PBEsol gives BiMg in P-6m2 (+1% biaxial strain in the (0001) plane) (remark: without LO-TO splitting) a highest zone-center phonon frequency of 198 cm-1.
PET-OMat-S (machine-learned potential) gives Sn4Ge2Se3Te3 in P3m1 (remark: without LO-TO splitting) a highest zone-center phonon frequency of 172 cm-1.
When unstrained SiO2 (P3221) is measured, the highest zone-centre phonon is 1157 cm⁻¹ (1.5 K, infrared reflectivity fit). LDA gives low quartz (silicon dioxide) (+2.25% biaxial strain in the (0001) plane) (remark: without LO-TO splitting) a highest zone-center phonon frequency of 1109 cm-1.
rigid-ion Morse (force field) gives CaZnO2 in I41/amd (remark: without LO-TO splitting) a highest zone-center phonon frequency of 608 cm-1.
PBE+D3(BJ) gives In2SeS in R3m (-0.75% uniaxial strain along [0001]) (remark: without LO-TO splitting) a highest zone-center phonon frequency of 261 cm-1.
LDA gives Ge3Si in P3m1 (-1.5% uniaxial strain along [0001]) (remark: without LO-TO splitting) a highest zone-center phonon frequency of 409 cm-1.
PET-OMAD-S+D3(BJ) (machine-learned potential) gives ZrHfS2Se2 in P-3m1 (-2% biaxial strain in the (0001) plane) (remark: without LO-TO splitting) a highest zone-center phonon frequency of 332 cm-1.
PBEsol gives C3Si in P-4m2 (-1% biaxial strain in the (001) plane) (remark: without LO-TO splitting) a highest zone-center phonon frequency of 1067 cm-1.
MACE-MPA-0+D3(BJ) (machine-learned potential) predicts that Zn2PbI6 in R3m (remark: without LO-TO splitting) has a highest zone-center phonon frequency of 152 cm-1.
PET-OMat-S (machine-learned potential) predicts that Al5W2N7 in P-6m2 (remark: without LO-TO splitting) has a highest zone-center phonon frequency of 717 cm-1.
PET-OMAD-S+D3(BJ) (machine-learned potential) gives MoWS4 in P-6m2 (-1% uniaxial strain along [11-20]) (remark: without LO-TO splitting) a highest zone-center phonon frequency of 471 cm-1.
r2SCAN predicts that Eu2STe in P4/mmm (remark: without LO-TO splitting) has a highest zone-center phonon frequency of 154 cm-1.